[G₀W₀@r2SCAN] Zn3(AsO4)2 (R3, rhombohedral), start: r²SCAN: least direct gap by G0W0 from r2SCAN = 5.42 eV, excess of the least direct gap over the band gap by G0W0 from r2SCAN = 0.00 eV
[G₀W₀@r2SCAN] BP (P63mc), start: r²SCAN: least direct gap by G0W0 from r2SCAN = 4.14 eV, excess of the least direct gap over the band gap by G0W0 from r2SCAN = 1.90 eV [experimental value: BP (F-43m): smallest direct gap 4.25 eV (film, photo- and electroreflectance)]
[G₀W₀@r2SCAN] CaAl2C2 (P-3m1, trigonal): least direct gap by G0W0 from r2SCAN = 2.95 eV, excess of the least direct gap over the band gap by G0W0 from r2SCAN = 1.09 eV
[G₀W₀@r2SCAN] NaBaB5O9 (P21/c): least direct gap by G0W0 from r2SCAN = 8.21 eV, excess of the least direct gap over the band gap by G0W0 from r2SCAN = 0.01 eV
[G₀W₀@r2SCAN] w-BAs, start: r²SCAN: least direct gap by G0W0 from r2SCAN = 3.15 eV, excess of the least direct gap over the band gap by G0W0 from r2SCAN = 1.15 eV [experimental value: BAs (zinc blende, F-43m): smallest direct gap 4.12 eV (300 K, spectroscopic ellipsometry)]
[G₀W₀@r2SCAN] CsNaLiAlO3 (Cc, monoclinic): least direct gap by G0W0 from r2SCAN = 6.11 eV, excess of the least direct gap over the band gap by G0W0 from r2SCAN = 0.00 eV
[G₀W₀@r2SCAN] LiSrNd3TiO8 (Cm) (remark: 4f levels left out): least direct gap by G0W0 from r2SCAN = 5.23 eV, excess of the least direct gap over the band gap by G0W0 from r2SCAN = 0.02 eV
[G₀W₀@r2SCAN] LiZn2PSe (R3m, rhombohedral), start: r²SCAN: least direct gap by G0W0 from r2SCAN = 2.38 eV, excess of the least direct gap over the band gap by G0W0 from r2SCAN = 0.00 eV